| Crystal | Space group | Case | Method | Remark | Result | measured |
|---|---|---|---|---|---|---|
| Au6AgRbS4 | Cm, monoclinic | +2% uniaxial strain along [010] | PET-OMat-S (machine-learned potential) | - | volume 27 A^3/atom | - |
| Pb2Ga2Te5 | Cm | - | PBEsol | - | density of electronic states g(E) within roughly 0.2 eV on either side of the Fermi level 0.175 states/eV per atom | - |
| 3C-SiC | - | +3% biaxial strain in the (110) plane | Vashishta (force field) | - | volume 11 A^3/atom | unstrained SiC (F-43m): volume = 10.35 Å³/atom (diffraction) |
| ordered Sn0.25Si0.25Ge0.5 | P-4m2, tetragonal | - | optB88-vdW | doubtful: differences from other cells or methods may come from unequal k-meshes, smearings or other settings | Hill shear modulus 37.33 GPa; aggregate Young's modulus Y (VRH) 91.58 GPa; elastic stiffness c11 108.5 GPa; elastic stiffness c12 20.73 GPa; elastic stiffness c13 37.55 GPa; elastic stiffness c33 93.71 GPa | - |
| Ru5CuAl6 | Cmmm | - | PET-OMAD-S (machine-learned potential) | - | lowest zone-center optical phonon frequency (negative if imaginary) 122.3 cm-1 | - |
| α-WO3 | P4/nmm, tetragonal | +0.75% uniaxial strain along [001] | PW91 | doubtful | average electron effective mass 0.24 mₑ | unstrained WO3 (P21/c): electron mass = 0.9 m_e (298 K, approximate value) |
| TiBiO3 | Pm-3m, cubic | at 4 GPa | r2SCAN | - | density of electronic states g(E) within roughly 0.2 eV on either side of the Fermi level 0.451 states/eV per atom | - |
| tetragonal perovskite TiPbO3 | - | -2.25% uniaxial strain along [001] | SevenNet-0 (machine-learned potential) | - | strain energy 0.464 meV atom⁻¹; uniaxial stress (+ tensile, − compressive) -0.423 GPa | - |
| Ge9Si | I-4m2 | +1.5% shear strain between [100] and [001] | PBE | - | strain energy 0.896 meV atom⁻¹; shear stress 0.825 GPa | - |
| ordered Hf0.4Zr0.6O2 | C2/m, monoclinic | - | SevenNet-l3i5 (machine-learned potential) | - | lowest zone-center optical phonon frequency (negative if imaginary) 71.27 cm-1 | - |
| ordered Ga0.75Al0.25P | P3m1, trigonal | - | GW (G0W0 from PBEsol) | - | calculated smallest valence-to-conduction band gap at the same k-point 2.300 eV | - |
| AlB5N6 | R32, rhombohedral | +2% biaxial strain in the (0001) plane, other dimensions held | revPBE+D3(BJ) | - | average electron effective mass 0.98 mₑ | - |